Q: What does vdW-DF3-opt2 give for Tl-2212 (Tl2Ba2CaCu2O8)?
A: The spin moment of Cu is 0.00 μB.

Task: estimate the r²SCAN0 result for CuSiO3·H2O [R-3].
Answer: spin moment of Cu 0.81 μB

When KCuF3 (I4/mcm) is measured, the ordered moment is 0.49 μB (for Cu, neutron diffraction).
Q: What does r²SCAN+rVV10 give for perovskite KCuF3 [I4/mcm]?
A: The spin moment of Cu is 0.73 μB.